DFT results

HSE06 hybrid DFT predicts that WTiSiGe (Pmm2) has a theoretical energy band gap of 0.00 eV.
LC-ωPBE gives GaAl4N2P3 (I-4m2, tetragonal) a theoretical energy band gap of 5.18 eV.
mBEEF predicts that LuTaAs2 (lutetium tantalum arsenide) (P63/mmc, hexagonal) has a theoretical energy band gap of 0.00 eV.
SCAN gives MgV2O6 (magnesium vanadium oxide) (C2/m, monoclinic) (remark: doubtful: this method may have relaxed the cell to another structure than the given one) a theoretical energy band gap of 2.92 eV.
GLLB-SC gives SnGe5S2Te4 (Cm, monoclinic) (under uniaxial strain of +1% in the [100] direction) a theoretical energy band gap of 0.71 eV.
HSE06+D3(BJ) predicts that TiTaSnSe6 (P3m1) (on the lattice of HfTaSnSe6) has a theoretical energy band gap of 0.00 eV.
DFT-LDA gives ordered Zn0.25Hg0.75Te (P-43m, cubic) a theoretical energy band gap of 0.00 eV.
HSE06 hybrid DFT predicts that In5P3S3 (Pmm2, orthorhombic) has a theoretical energy band gap of 1.52 eV.
r2SCAN+D4+SOC gives CsMgInBr2Cl4 (C2, monoclinic) a theoretical energy band gap of 3.90 eV.
DD-PBE0 predicts that Cu2MnZrTe4 (Fmm2) has a theoretical energy band gap of 1.03 eV.
In experiments on unstrained GeBi4Te7 (P-3m1), the band gap is 0.21 eV (electrical resistivity). HSE06 hybrid DFT gives GeBi4Te7 (P-3m1, trigonal) (under uniaxial strain of -0.8% in the [11-20] direction) a theoretical energy band gap of 0.96 eV.
In experiments on YTaO4 (P2/c), the optical gap is 5.1 eV (at an unstated temperature, from absorption and luminescence, on a powder). CAM-B3LYP gives M'-type YTaO4 (biaxially strained by -1% in the (100) plane) a theoretical energy band gap of 8.87 eV.
EV93 gives InGa2Al3P6 (indium gallium aluminum phosphide) (P-4m2, tetragonal) (P = 0.5 GPa) a theoretical energy band gap of 2.01 eV.
HSE06+D3(BJ) gives Hf2ZrS2Se4 (C2/m, monoclinic) (biaxially strained by -3% in the (001) plane) a theoretical energy band gap of 0.53 eV.
As measured, GaAl2N3 (alloy, P63mc) has a band gap of 4.87 eV (film, optical transmittance and reflectance). DFT (PBEsol) gives GaAl2N3 (gallium aluminum nitride) (I4/mmm, tetragonal) (P = 10 GPa) a theoretical energy band gap of 2.82 eV.
HISS gives Ge3Si2C3 (Fmm2, orthorhombic) a theoretical energy band gap of 1.25 eV.
r2SCAN+rVV10 gives AuSeH (P-1) a theoretical energy band gap of 0.16 eV.
HSE06 hybrid DFT predicts that ordered HgS0.25Te0.75 (Cm, monoclinic) (at the lattice parameters of Cd4STe3) has a theoretical energy band gap of 0.00 eV.
DFT-LDA gives TiTaGaC (titanium tantalum gallium carbide) (P-3m1, trigonal) ((0001)-plane biaxial strain: +3%, cell clamped out of plane) a theoretical energy band gap of 0.00 eV.
r2SCAN meta-GGA predicts that CeNiO3 (R-3c) (remark: not the ground state; doubtful) has a theoretical energy band gap of 0.00 eV.
HSE06 hybrid DFT predicts that the Hf-Pt-Pd-Zn compound HfPtPdZn (I-4m2, tetragonal) has a theoretical energy band gap of 0.00 eV.
GLLB-SC gives BaSr3Mg2As4 (Cm) (+1.5% uniaxial strain along [001]) a theoretical energy band gap of 2.35 eV.
In experiments on RuGe (P213), the band gap is 0.15 eV (B20 cubic, ceramic, electrical resistivity). LDA (VWN) predicts that B20 RuGe (P213) (remark: doubtful: the gap is so narrow that the bands may be crossed or inverted) has a theoretical energy band gap of 0.12 eV.
HSE06 hybrid DFT gives CaGa3Al4 (P4/mmm) (on the lattice of SrGa3Al4) a theoretical energy band gap of 0.00 eV.
r2SCAN meta-GGA predicts that CdHOBr (P63mc) (+1.5% biaxial strain in the (0001) plane) has a theoretical energy band gap of 2.20 eV.
TPSSh predicts that KInTe2 (potassium indium telluride) (I-4m2, tetragonal) has a theoretical energy band gap of 1.24 eV.
HSE06 hybrid DFT predicts that the Cu-In-Sn compound Cu2In2Sn (P-3m1, trigonal) (at the lattice parameters of Rh2In2Sn) has a theoretical energy band gap of 0.00 eV.
r2SCAN meta-GGA gives KLiS (P-6m2) a theoretical energy band gap of 3.09 eV.
DFT-LDA predicts that the Zr-Mo-Au compound Zr2MoAu (Fm-3m, cubic) (biaxially strained by +3% in the (001) plane) has a theoretical energy band gap of 0.00 eV.
HSE06 hybrid DFT predicts that Rb5NaO2Te (P4/mmm) has a theoretical energy band gap of 1.62 eV.
AM05 gives the Y-Zr-Li compound YZrLi2 (Fm-3m, cubic) (at the lattice parameters of YZrZn2) a theoretical energy band gap of 0.00 eV.
DD-RSH-CAM+SOC gives ordered Mg0.4Cd0.4Hg0.2Te (R3m, rhombohedral) (P = 1.5 GPa) a theoretical energy band gap of 1.44 eV.